Computed values

| crystal | space group | system | expt. | theory | remark | result |
|---|---|---|---|---|---|---|
| Sr<sub>2</sub>Cd<sub>6</sub>In | P-3m1 | element: Sr | - | PBEsol, harmonic | - | root-mean-square displacement of Sr along one axis at 298 K by PBEsol 0.133 Å |
| magnesium aluminum oxide spinel | Fd-3m | - | - | PBE0 | - | computed band gap 7.94 eV |
| Lu<sub>2</sub>Co<sub>3</sub>B<sub>6</sub> | Cmmm | - | - | r²SCAN | - | density 8.92 g/cm³; energy above competing phases 36 meV/atom; cohesive energy 5.97 eV/atom; states at Fermi level 0.16 per eV per atom |
| GaGeSbO<sub>6</sub> | P4<sub>2</sub>nm | - | - | r2SCAN+U | - | net magnetic moment 0.00 μB per atom |
| Ru<sub>2</sub>Ir | Cmcm | - | - | Meep, on r2SCAN | - | wire-grid extinction ratio at 365 nm 40.0 dB; wire-grid transmittance at 365 nm 73 % |
| La5AuIn2 | I4/mcm | - | - | r²SCAN | - | largest atomic moment 0.21 μB; magnetisation 0.01 T; size of the spin polarisation at Fermi level 25 %; lead of parallel spins over the best other order 7 meV per magnetic atom |
| orthorhombic LaBCO | - | - | - | r²SCAN | - | formation energy -2.03 eV per atom |
| LiGaO2 | Pna21 | - | band gap 5.6 eV (powder, optical band gap), density 4.19 g/cm³ (orthorhombic, class 2mm) | HSE | - | computed least direct gap 5.09 eV; density 4.18 g/cm³; energy above competing phases -100 meV/atom |
| monoclinic bismuth chromite | - | - | - | r²SCAN | - | formation energy -1.84 eV per atom |
| Er<sub>4</sub>Si<sub>3</sub> | I-43d | - | - | HSE | 4f levels left out | computed band gap 0.00 eV |
| orthorhombic perovskite calcium manganate | - | (121) surface plane | - | r2SCAN+U+rVV10 | - | ionization potential 6.57 eV |
| PbTi<sub>2</sub>O<sub>6</sub> | C2/m | (001) surface plane | - | r²SCAN | - | surface energy 1.03 J/m² |